Calculated properties

nickel, (1 1 1) surface plane, 6.0 Å thick film | PBEsol | work function φ: 5.20 eV [experiment: work function = 5.35 eV (fcc, (111) face)]
rhombohedral Ga2Li3 (R-3m, #166), (0001) surface plane, 9.2 Å thick film | r²SCAN | work function φ: 4.31 eV
tetragonal dititanium nitride (I4_1/amd, #141), (0 0 1) surface plane, 10.9 Å thick film | RPBE | work function φ: 3.35 eV
orthorhombic PtRu (Pmn2_1, #31), (1 0 0) surface plane, 5.4 Å thick film | r²SCAN | work function φ: 4.96 eV
AlGa5Se3S3, neutral Ga vacancy (next to 1 Al, 2 S and 1 Se) in a sheet, 36-atom cell | LDA (remark: doubtful) | work function φ: 5.71 eV
monoclinic Co4Ir (C2/m, #12), (1 0 0) surface plane, 7.3 Å thick film | PBE | work function φ: 4.54 eV
rhombohedral PtTe (R-3m, #166), (11-20) surface plane, 4.0 Å thick film | PW91 | work function φ: 4.45 eV
S-Al2CuMg, (0 0 1) surface plane, 10.7 Å thick film | LDA | work function φ: 4.17 eV
hexagonal Hg2La (P6/mmm, #191), (11-20) surface plane, 12.5 Å thick film | LDA | work function φ: 4.19 eV
tetragonal Sn2InAu (P4/mmm, #123), (1 1 0) surface plane, 7.3 Å thick film | PBE | work function φ: 4.18 eV
cubic nickel oxide, (0 0 1) surface plane, 8.4 Å thick film | vdW-DF-cx (remark: not the ground state) | work function φ: 4.49 eV [experiment: NiO (NaCl type, Fm-3m): work function = 5.55 eV]
tetragonal AgHf2 (I4/mmm, #139), (1 0 0) surface plane, 4.8 Å thick film | PBEsol | work function φ: 3.30 eV
ZrTe5 (Cmcm), sheet, 2 layers | r2SCAN+D3(BJ) | work function φ: 4.43 eV
fluorite-type cobalt disilicide (Fm-3m, #225), (1 1 1) surface plane, 9.3 Å thick film | PBE | work function φ: 5.18 eV [experiment: CoSi2 (Fm-3m): work function = 4.55 eV (polycrystal)]
WC-type NbN (P-6m2), (11-20) surface, 8.8 Å film | PW91 | work function φ: 3.67 eV [experiment: NbN (phase not stated): work function = 3.92 eV]
TiOBr (Pmmn), sheet, 1 layer | rev-vdW-DF2 | work function φ: 5.07 eV
C54-titanium disilicide, (0 0 1) surface plane, 8.6 Å thick film | PBE+rVV10L | work function φ: 3.77 eV [experiment: TiSi2 (Fddd): work function = 3.95 eV]
tetragonal Al2CoRu (P4/mmm, #123), (1 1 0) surface plane, 4.1 Å thick film | PBEsol | work function φ: 4.81 eV
tantalum diselenide, V_Se^× in a sheet, 36 atoms/cell | PBE (remark: doubtful) | work function φ: 4.84 eV
WC-type tungsten mononitride, (11-20) surface plane, 7.1 Å thick film | PBEsol | work function φ: 4.59 eV [experiment: WN (phase not stated): work function = 5 eV (capacitor top electrode material)]
triiron aluminide, (110) surface slab, thickness t ≈ 8 Å | PBEsol | work function φ: 4.81 eV
FeBiI (Pmn21), (100) surface, 5.6 Å film | PBEsol | work function φ: 4.26 eV
GaAu, (001) surface slab, thickness of about 13 Å, with substitution of the outermost Ga by Sn | RPBE (remark: doubtful) | work function φ: 4.16 eV
pyrite-type SiP2 (Pa-3), (001) surface, 8.5 Å film | MS2 | work function φ: 5.07 eV